Calculated properties

| Formula | Symmetry | System | Theory | Remark | Result | experiment |
|---|---|---|---|---|---|---|
| monoclinic Al2Ga2In3Sb7 | Cm | point defect v_In^0 (site 2 of 3), supercell size: 42 atoms, reference: pure elements | PBEsol+D3(BJ) | doubtful: it includes the strain energy of another functional's geometry | E_f 2.26 eV | - |
| tetragonal IrNiTaZn(100) | I-4m2 | 7.8 Å thick layer | r2SCAN | - | average distance from each atom to its closest neighbor 2.585 Å; film thickness t from the outermost nuclear positions 6.282 Å; smallest interatomic separation 2.507 Å | - |
| hexagonal AlAs3In2 | P63mc | point defect As_In^0 (site 2 of 2), supercell size: 36 atoms, reference: pure elements | PET-OMAD-S (machine-learned potential) | - | E_f 1.57 eV | - |
| orthorhombic MgO5TiZr | Cmc21 | point defect Sb_Ti, site fraction 1/6 | r2SCAN | - | cell length a 3.838 Å; b 10.11 Å; unit cell dimension c 10.39 Å; ⟨d⟩ from the doped site to its 6 NNs 2.118 Å; volume change per atom 1.796 % | - |
| tetragonal GeSe2 | I-42d | - | r2SCAN | - | cell length a 5.959 Å; unit cell dimension c 9.531 Å | a = 5.731, c = 9.691 Å (powder X-ray diffraction) |
| tetragonal Cu2RhSc | P4/mmm | point defect Ru_Rh, site fraction 1/8 | r²SCAN+rVV10 | - | average DOS within approximately ±0.4 eV of the Fermi level 0.178 states/eV per atom | - |
| monoclinic Cs2KRbSe5Te | Cm | - | r2SCAN | - | calculated band gap 1.13 eV | - |
| monoclinic Ge3S2Se3Sn2(010) | Cm | 4.0 Å thick layer | WC | - | calculated Eg^dir 1.089 eV | - |
| tetragonal Hf4InSn(101) | P4/mcc | 4.3 Å thick layer | PBEsol | - | E_surf 1.59 J/m² | - |
| ilmenite-type ZnTiO3 | R-3 | Ir substituting for Ti, 25% Ir | HSE06 | doubtful: the cells may be in different spin or electronic states, so their differences needn't come from the stated change | calculated largest Eg near the Fermi energy 2.289 eV; calculated gap between the highest occupied and lowest unoccupied levels 0.000 eV | undoped ZnTiO3 (R-3): band gap 3.1 eV |
| InS | R-3m | sheet, 4 layers | HSE06+D3 | - | E_vac − E_VBM 6.41 eV | - |
| ScMnFe4 | F-43m | - | r2SCAN | - | average DOS within approximately ±0.4 eV of the Fermi level 1.119 states/eV per atom; spin polarisation in the vicinity of the Fermi level -59.84 %; largest atomic spin magnetic moment 3.845 Bohr magnetons | - |